Calculated properties

| crystal | space group | case | functional | remark | result | expt. |
|---|---|---|---|---|---|---|
| MgHgI4 | No. 115 | -0.75% equibiaxial strain in (001) | HSE06@PBE | - | calculated minimum direct energy gap 2.710 eV | - |
| Zr2Fe | I4/mcm | - | LDA | - | volume 17.5 Å3/atom | volume 19.01 Å³/atom (diffraction) |
| vacancy-ordered double perovskite Cs2SnCl6 | Fm-3m | +0.8% uniaxial strain along [001] | MACE-MPA-0 (machine-learned potential) | - | volume 34.8 Å3/atom | unstrained Cs2SnCl6 (Fm-3m): volume 30.78 Å³/atom (diffraction) |
| GeSb2S4 | No. 119 | - | AM05 | - | ΔH_f -0.13 eV atom⁻¹ | - |
| NaNi2AgF7 | No. 15 | - | PBE+U | - | ΔH_f -2.22 eV atom⁻¹ | - |
| CoPt3Ni4Si8 | Cm | -1% uniaxial strain along [001] | SevenNet-0 (machine-learned potential) | - | volume 13.4 Å3/atom | - |
| BaSrHfPbO6 | No. 216 | - | PBEsol | - | average electron effective mass 0.31 m0 | - |
| Ag2CuIn | No. 156 | - | rev-vdW-DF2 | doubtful: the k-mesh, or the interpolation on it, may be too coarse | electronic density of states near the Fermi level (within about 0.2 eV) 0.299 states/eV per atom | - |
| CuGaSeTe | No. 123 | - | PBE | - | electronic density of states near the Fermi level (within about 0.2 eV) 0.448 states/eV per atom; ⟨v_F⟩ 7.070 10⁵ m/s | - |
| Al2B2N3As | No. 25 | - | rVV10 | - | volume 14.4 Å3/atom | - |
| rock-salt zinc telluride | No. 225 | - | PBE | - | volume 24.0 Å3/atom | ZnTe (F-43m): volume 28.22 Å³/atom (diffraction) |
| In3GaN4 | No. 12 | -0.8% equibiaxial strain in (001) | PBEsol | - | a-axis lattice constant 10.10 angstrom; b-axis lattice constant 4.546 angstrom; c 9.120 angstrom; D_calc 8.335 g/cc; mean nearest-neighbour (NN) spacing 2.195 angstrom; minimum distance from Ga to its nearest neighbors 2.128 angstrom | - |
| CoMnP | No. 189 | +0.75% strain applied along the [1-100] axis | PBEsol | - | volume 10.9 Å3/atom | unstrained CoMnP (Pnma): volume 11.64 Å³/atom (diffraction) |
| FeNi | No. 166 | - | SevenNet-0 (machine-learned potential) | - | volume 11.3 Å3/atom | FeNi (P4/mmm): volume 11.49 Å³/atom (diffraction) |
| NbReGe2Si2 | No. 8 | -0.5% equibiaxial strain in (001) | PBEsol | - | a-axis lattice constant 8.675 angstrom; b-axis lattice constant 3.236 angstrom; c 6.573 angstrom; D_calc 9.323 g/cc; mean nearest-neighbour (NN) spacing 2.633 angstrom; minimum distance from Ge to its nearest neighbors 2.638 angstrom | - |
| tin monocarbide (SnC) | No. 44 | - | LDA | - | volume 17.4 Å3/atom | - |
| γ-titanium monohydride | No. 131 | - | r²SCAN | - | electronic density of states near the Fermi level (within about 0.2 eV) 0.478 states/eV per atom; ⟨v_F⟩ 2.779 10⁵ m/s | - |
| SrRuO3 | I4/mcm | - | PBEsol | - | volume 11.9 Å3/atom | SrRuO3 (Pnma): volume 12.08 Å³/atom (diffraction) |
| GeTi2O4 | Fd-3m | - | PBE | - | volume 12.2 Å3/atom | - |
| half-Heusler MgCuBi | F-43m | +1.5% biaxial strain in the (110) plane | r²SCAN | - | volume 21.9 Å3/atom | - |
| Ge4SSe3 | Pm | -1% uniaxial strain along [001] | HSE06@PBE | - | calculated minimum direct energy gap 1.475 eV | - |
| Cu2As2O7 | C2 | -2% biaxial strain in the (100) plane | SevenNet-l3i5 (machine-learned potential) | not the ground state | volume 12.9 Å3/atom | unstrained Cu2As2O7 (C2/c): volume 12.40 Å³/atom (293 K, diffraction) |
| high-temperature cubic Ni3Sn | - | - | PBEsol | - | a-axis lattice constant 5.845 angstrom; D_calc 9.806 g/cc; mean nearest-neighbour (NN) spacing 2.531 angstrom | a = 5.98 Å (Fe3Al type (D0_3)) |
| ReO3-type tungstia | - | -1% equibiaxial strain in (110) | PBEsol | - | D_calc 7.057 g/cc; mean nearest-neighbour (NN) spacing 1.894 angstrom; minimum distance from W to its nearest neighbors 1.885 angstrom; longest W bond length in the first coordination shell 1.902 angstrom; out-of-plane strain normal to (110) 0.788 % | unstrained WO3 (P21/c): density 7.16 g/cm³ |
| KCsClI | No. 123 | at a pressure of 0.5 GPa | PBEsol | - | volume 43.6 Å3/atom | - |
| Cs2NaAlCl6 | No. 225 | - | PET-MAD-S 1.6 (machine-learned potential) | - | longitudinal acoustic velocity (polycrystalline average) 3.644 km/s; transverse elastic wave velocity in the polycrystal 2.131 km/s; Θ_D (elastic) 233.8 K | - |
| W2MoSi6 | No. 21 | -0.5% equibiaxial strain in (010) | PBEsol | - | longest Mo bond length in the first coordination shell 2.681 angstrom; out-of-plane strain normal to (010) 0.262 % | - |
| W4Se5Te3 | No. 156 | - | PBE+D3(BJ) | - | m_h* (harmonic average over directions) 1.104 m0 | - |
| Sr2ZrTiO6 | No. 38 | - | PBE | doubtful | average electron effective mass 0.80 m0 | - |
| GeSi2 | No. 164 | +2% equibiaxial strain in (0001) | LDA | - | volume 20.9 Å3/atom | - |
| SnSi3Ge4 | No. 24 | - | PBE | - | D_calc 4.326 g/cc; mean nearest-neighbour (NN) spacing 2.460 angstrom; a-axis lattice constant 5.743 angstrom; b-axis lattice constant 5.755 angstrom; c 22.93 angstrom | - |
| MgCd3Zn4O8 | No. 156 | - | HSE06@PBE | - | calculated minimum direct energy gap 1.919 eV | - |